DFT results

HSEsol run on wolframite WNiO4 finished: highest spin magnetic moment among all atomic sites = 1.718 μB [expt.: ordered moment 2.25 μB (single crystal, for Ni, single-crystal neutron diffraction)]
SevenNet-0 (machine-learned potential) run on rhombohedral Cd2Mg2S3Se (No. 166) finished: elastic-constant Debye temperature TD = 295.4 K
PBEsol+DMFT run on Ni2GeO4 (Fd-3m), at 7.5 GPa finished: maximum long-time d-shell magnetic moment in the paramagnetic phase = 1.865 μB, highest instantaneous on-site magnetic moment of the d electrons = 1.901 μB
MACE-MPA-0 (machine-learned potential) run on InAl3AsSb3 (Pmm2) finished: average volume per atom = 29.4 Å^3/atom
DFT-HSE06 run on BeHgZn2Te4 (R3m) finished: calculated minimum vertical band gap = 1.489 eV, directionally averaged hole effective mass (harmonic mean) = 0.271 m₀
MACE-MPA-0 (machine-learned potential) run on Co6Nb7 μ phase finished: average volume per atom = 14.4 Å^3/atom
rev-vdW-DF2 run on orthorhombic SeO2Cl2 (No. 43) finished: calculated minimum vertical band gap = 2.053 eV
DFT-HSE06 run on monoclinic NiLaBaSbO6 (No. 8), pressurized to 8 GPa finished: longest Sb–neighbour distance in the first coordination sphere = 1.977 Å, dilatation ΔV/V = -4.733 %
SevenNet-l3i5 (machine-learned potential) run on Ti2Rh2Co2ZnAl (P-4m2), P-4m2 order with 67% unlike pairs finished: average volume per atom = 13.4 Å^3/atom
LAK run on monoclinic Mg6Te5Se (No. 12), uniaxially strained by -2.4% along [010] finished: directionally averaged hole effective mass (harmonic mean) = 0.390 m₀, total energy per atom referenced to zero strain = 4.111 meV per atom, axial stress under uniaxial loading (tensile positive) = -2.156 GPa
DFT-HSE06 run on rhombohedral Re6Fe7 (No. 166) finished: density of electronic states g(E) within roughly 0.4 eV on either side of the Fermi level = 0.542 states/eV per atom, DOS spin polarization near EF = -22.90 %, highest spin magnetic moment among all atomic sites = 3.208 μB
DFT-r2SCAN run on rhombohedral Al2Sc3Y3N8 (No. 160), uniaxially strained by +1.5% along [1-100] finished: average volume per atom = 11.9 Å^3/atom
DFT-HSE06 run on NaTaF6 (Fm-3m), +3% biaxial strain in the (111) plane, other dimensions held finished: calculated minimum vertical band gap = 8.578 eV, total energy per atom referenced to zero strain = 3.165 meV per atom, ⟨σ∥⟩ (tension positive) = 1.243 GPa
r2SCAN+D3(BJ) run on C5H5NO3S (P21/c), at 6 GPa (remark: doubtful) finished: directionally averaged hole effective mass (harmonic mean) = 4.351 m₀
DFT (LDA) run on trigonal ordered CdSe0.5Te0.5 (No. 156), [0001], [11-20] shear strain component = +3% (remark: doubtful: the gap is so narrow that the bands may be crossed or inverted) finished: calculated minimum vertical band gap = 0.066 eV
PET-OMat-S (machine-learned potential) run on Sc6ZnHgN2 (R32) finished: average volume per atom = 17.4 Å^3/atom
DFT (LDA) run on trigonal WTaCN (No. 156) finished: density of electronic states g(E) within roughly 0.2 eV on either side of the Fermi level = 0.390 states/eV per atom
optB88-vdW run on trigonal Sn3Hf2S2Se8 (No. 156) finished: calculated energy band gap = 0.59 eV
DFT-PBEsol run on AuAg5 (C2/m), at 16 GPa finished: a = 9.229 Å, cell parameter along the b axis = 2.768 Å, lattice parameter c = 7.874 Å, D_calc = 13.43 g/cm3, average nearest-neighbour interatomic distance = 2.766 Å, mean bond length between the Ag site and its 12 nearest neighbours = 2.778 Å
DFT (LDA) run on tetragonal AlZn2Au4 (No. 139) (remark: doubtful: it includes the strain energy of another functional's geometry) finished: ΔEf = -0.24 eV atom⁻¹
DFT (LDA) run on GeBi2Sb2Te7 (P-3m1) finished: calculated minimum vertical band gap = 0.340 eV
GLLB-SC run on Cs3K2AuBi2 (R-3m) finished: calculated minimum vertical band gap = 2.090 eV
DFT-HSE06 run on orthorhombic PdTa3 (No. 65), pressurized to 8 GPa finished: average volume per atom = 16.5 Å^3/atom
MACE-MPA-0 (machine-learned potential) run on orthorhombic Ni2Fe5Mn (No. 47) finished: isotropic shear modulus μ (Hill approximation) = 58.18 GPa, Hill-averaged Young's modulus = 155.8 GPa, νH = 0.339, longitudinal wave speed cL in a polycrystal = 5.479 km/s, vt (polycrystal) = 2.705 km/s, elastic-constant Debye temperature TD = 397.2 K